First-principles data

According to DFT (LDA), monoclinic Al2ScYN4 in P2/m, no. 10 ((001) biaxial strain, ε = -1%) has a lattice constant a of 5.233 Å, a lattice constant b of 3.064 Å, a lattice constant c of 5.378 Å, a density of 4.982 g/cm³, a mean distance to the nearest neighbour of 2.115 Å and a shortest distance from N to its first shell of neighbours of 2.064 Å.
At the DFT-r2SCAN level, cubic Nb2SrBaO6 in Fm-3m, no. 225 shows a volume of 13.5 Å³/atom.
At the revPBE level, trigonal SnSi2 in P-3m1, no. 164 shows a density of states within about 0.2 eV of the Fermi level of 0.282 states/eV per atom.
At the DFT (LDA) level, WZ gallium arsenide shows an energy of formation of -0.32 eV/atom. As measured, GaAs (F-43m) has a formation enthalpy of -71 kJ/mol (298 K).
According to r²SCAN+rVV10, monoclinic V2Pd2GeSi3 in Pm, no. 6 (remark: doubtful: it includes the strain energy of another functional's geometry) has an energy of formation of -0.34 eV/atom.
According to MACE-MPA-0 (machine-learned potential), trigonal Ti3Al3C4 in P3m1, no. 156 has a volume of 12.5 Å³/atom.
According to AM05, tetragonal RuZrSr2O6 in P4/mmm, no. 123 (remark: not the ground state) has a density of states within about 0.2 eV of the Fermi level of 0.468 states/eV per atom.
According to revTPSS, hcp ruthenium in P63/mmc, no. 194 (pressure: 8 GPa) has a volume of 13.2 Å³/atom. Experiment gives Ru (P63/mmc) at ambient pressure a volume of 13.57 Å³/atom (diffraction).
According to DFT-r2SCAN, monoclinic AlIn3Sb4 in Cm, no. 8 (ordered Cm structure with 33% unlike-atom pairs) has an energy of formation of -0.24 eV/atom.
At the MACE-MPA-0+D3(BJ) (machine-learned potential) level, trigonal Mo2SSe2Te in P3m1, no. 156 ([11-20], [0001] shear strain component = +6.75%) shows an energy relative to the unstrained cell of 1.506 meV/atom and a shear stress of 0.252 GPa.
According to DFT-PBEsol, Ag5AuIn2 in C222 (-1.6% uniaxial strain along [010]) has a volume of 17.7 Å³/atom.
According to SCAN, monoclinic InSc3N4 in P21/m, no. 11 (+0.75% uniaxial deformation along [100]) has a mean electron mass of 0.46 m_e.
At the DFT-PBEsol level, LaFeO3 in Pm-3m (at 3 GPa) shows a lattice constant a of 3.790 Å, a density of 7.406 g/cm³, a mean distance to the nearest neighbour of 2.052 Å and a mean distance from the Fe site to its 6 nearest neighbours of 1.895 Å. As measured, LaFeO3 (perovskite, Pnma) at ambient pressure has a density of 6.631 g/cm³ (from unit-cell volume).
According to DFT-r2SCAN, rhombohedral Zn4NaSb2 in R-3m, no. 166 (remark: doubtful) has a density of states within about 0.2 eV of the Fermi level of 0.270 states/eV per atom.
At the MACE-MPA-0 (machine-learned potential) level, α-lithium gallate shows a volume of 9.1 Å³/atom. Experimentally, LiGaO2 (Pna21) has a volume of 10.75 Å³/atom (diffraction).
According to LAK, Cs2RbAsBr6 in Fm-3m has a mean electron mass of 0.51 m_e.